Task: estimate the PBEsol result for trigonal ScInGaN$_{3}$ (P3m1) ((0001) in-plane biaxial strain of +0.75%).
Answer: shear modulus (VRH average) 99.50 GPa, VRH-averaged elastic modulus E 254.9 GPa, single-crystal elastic constant C11 357.2 GPa, single-crystal elastic constant C12 131.7 GPa and single-crystal elastic constant C13 96.02 GPa

Q: What does LDA give for B3 beryllium selenide?
A: The shear modulus (VRH average) is 56.18 GPa, the VRH-averaged elastic modulus E is 137.8 GPa, the single-crystal elastic constant C11 is 137.6 GPa, the single-crystal elastic constant C12 is 56.92 GPa, the single-crystal elastic constant C44 is 70.15 GPa and the highest zone-center phonon frequency of the computed cell is 620.2 cm-1.

Measurements on BaFCl (P4/nmm) find a C11 of 71.9 GPa (sound velocities), a C12 of 28.2 GPa (sound velocities), a C13 of 31.9 GPa (sound velocities) and a C33 of 65.6 GPa (sound velocities).
Q: What does PET-OMAD-S (machine-learned potential) give for matlockite-type BaFCl?
A: The shear modulus (VRH average) is 19.00 GPa, the VRH-averaged elastic modulus E is 49.92 GPa, the single-crystal elastic constant C11 is 71.53 GPa, the single-crystal elastic constant C12 is 26.44 GPa, the single-crystal elastic constant C13 is 35.70 GPa and the single-crystal elastic constant C33 is 63.08 GPa.

Q: What does PBEsol give for AlIn3N4 (P-43m)?
A: The shear modulus (VRH average) is 64.61 GPa, the VRH-averaged elastic modulus E is 169.5 GPa, the single-crystal elastic constant C11 is 198.7 GPa, the single-crystal elastic constant C12 is 125.9 GPa and the single-crystal elastic constant C44 is 94.83 GPa.

In experiments on TaHfC2 (alloy, Fm-3m), the Young's modulus is 549 GPa (95.7% dense).
Task: estimate the SevenNet-0 (machine-learned potential) result for TaHfC2 (P-3m1).
Answer: shear modulus (VRH average) 129.2 GPa, VRH-averaged elastic modulus E 330.8 GPa, single-crystal elastic constant C11 401.9 GPa, single-crystal elastic constant C12 132.4 GPa, single-crystal elastic constant C13 156.7 GPa and single-crystal elastic constant C33 609.2 GPa

Q: What does PBEsol give for CsAu (Pm-3m) (+1.6% biaxial strain in the (110) plane)?
A: The shear modulus (VRH average) is 7.78 GPa, the VRH-averaged elastic modulus E is 19.57 GPa, the elastic strain energy is 1.465 meV per atom, the average of the two in-plane principal stresses (tension taken as positive) is 0.412 GPa and the polycrystalline Poisson's ratio ν (Hill average) is 0.258.

Experiment gives unstrained BN (cubic (c-BN), F-43m) a shear modulus of 405 GPa. Experiment gives unstrained BN (cubic, F-43m) a Young's modulus of 860 GPa and a Poisson's ratio of 0.15.
Q: What does PBEsol give for cubic boron nitride ((001) in-plane biaxial strain of -3%)?
A: The shear modulus (VRH average) is 418.4 GPa, the VRH-averaged elastic modulus E is 961.4 GPa, the elastic strain energy is 31.46 meV per atom, the average of the two in-plane principal stresses (tension taken as positive) is -29.84 GPa and the polycrystalline Poisson's ratio ν (Hill average) is 0.149.

Task: estimate the PET-OMAD-S (machine-learned potential) result for cubic ScCd (Pm$\bar{3}$m) (using the AgCd cell parameters).
Answer: shear modulus (VRH average) 41.76 GPa, VRH-averaged elastic modulus E 113.2 GPa, single-crystal elastic constant C11 148.0 GPa, single-crystal elastic constant C12 122.4 GPa, single-crystal elastic constant C44 87.03 GPa and polycrystalline Poisson's ratio ν (Hill average) 0.356

In the lab, MgAgSb (I-4c2) shows a Young's modulus of 55 GPa (polycrystal, nanostructure, indentation).
Q: What does PET-OMAD-S (machine-learned potential) give for MgAgSb (F-43m)?
A: The shear modulus (VRH average) is 15.27 GPa, the VRH-averaged elastic modulus E is 42.32 GPa, the single-crystal elastic constant C11 is 69.17 GPa, the single-crystal elastic constant C12 is 58.21 GPa, the single-crystal elastic constant C44 is 29.38 GPa and the highest zone-center phonon frequency of the computed cell is 194.4 cm-1.

Experimentally, PbS (Fm-3m) at ambient pressure has a shear modulus of 31.9 GPa (295 K, Voigt-Reuss-Hill average of measured elastic constants), a C12 of 29.8 GPa (300 K) and a Poisson's ratio of 0.27 (295 K, Voigt-Reuss-Hill average of measured elastic constants). Experimentally, PbS (cubic, Fm-3m) at ambient pressure has a Young's modulus of 84 GPa (293 K, polycrystal average from single-crystal data) and a C44 of 24.8 GPa. Experimentally, PbS (galena, Fm-3m) at ambient pressure has a C11 of 127 GPa (single crystal, 298 K).
Task: estimate the LDA result for galena (lead sulfide) (Fm$\bar{3}$m) (at a pressure of 2 GPa).
Answer: shear modulus (VRH average) 36.56 GPa, VRH-averaged elastic modulus E 94.18 GPa, single-crystal elastic constant C11 187.0 GPa, single-crystal elastic constant C12 17.66 GPa, single-crystal elastic constant C44 19.16 GPa and polycrystalline Poisson's ratio ν (Hill average) 0.288

Task: estimate the PBEsol result for trigonal CaMg$_{2}$N$_{2}$ (calcium magnesium nitride) (P$\bar{3}$m1).
Answer: shear modulus (VRH average) 77.22 GPa, VRH-averaged elastic modulus E 186.7 GPa, single-crystal elastic constant C11 221.8 GPa, single-crystal elastic constant C12 65.31 GPa and single-crystal elastic constant C13 55.94 GPa

Task: estimate the PBEsol result for tetragonal Rb$_{2}$ClF (P4/mmm).
Answer: shear modulus (VRH average) 10.16 GPa, VRH-averaged elastic modulus E 25.98 GPa, highest zone-center phonon frequency of the computed cell 173.8 cm-1, polycrystalline Poisson's ratio ν (Hill average) 0.279, speed of sound (longitudinal, polycrystalline) 3.246 km s⁻¹ and polycrystalline transverse sound velocity 1.798 km s⁻¹

Task: estimate the SevenNet-0 (machine-learned potential) result for tetragonal PtCoNiAl$_{3}$ (P4mm).
Answer: shear modulus (VRH average) 26.77 GPa, VRH-averaged elastic modulus E 76.29 GPa, single-crystal elastic constant C11 179.8 GPa, single-crystal elastic constant C12 163.9 GPa, single-crystal elastic constant C13 158.6 GPa and single-crystal elastic constant C33 203.7 GPa

Q: What does PET-OMAD-S (machine-learned potential) give for cubic Si$_{4}$GeC$_{3}$ (P$\bar{4}$3m)?
A: The shear modulus (VRH average) is 104.9 GPa, the VRH-averaged elastic modulus E is 257.9 GPa, the highest zone-center phonon frequency of the computed cell is 663.2 cm-1, the formation energy referenced to the F$\bar{4}$3m phases of SiC and SiGe is 367.8 meV per atom, the polycrystalline Poisson's ratio ν (Hill average) is 0.229 and the Vickers hardness predicted by an empirical model is 15.84 GPa.

Q: What does PBEsol give for tetragonal Ga$_{2}$AlN$_{3}$ (I$\bar{4}$m2) ((001) in-plane biaxial strain of +0.5%)?
A: The shear modulus (VRH average) is 109.0 GPa, the VRH-averaged elastic modulus E is 274.6 GPa, the single-crystal elastic constant C11 is 370.1 GPa, the single-crystal elastic constant C12 is 54.00 GPa and the single-crystal elastic constant C13 is 150.5 GPa.

Q: What does PBEsol give for trigonal InGaN$_{2}$ (P3m1)?
A: The shear modulus (VRH average) is 71.54 GPa, the VRH-averaged elastic modulus E is 185.8 GPa, the single-crystal elastic constant C11 is 249.0 GPa, the single-crystal elastic constant C12 is 106.0 GPa and the single-crystal elastic constant C13 is 92.09 GPa.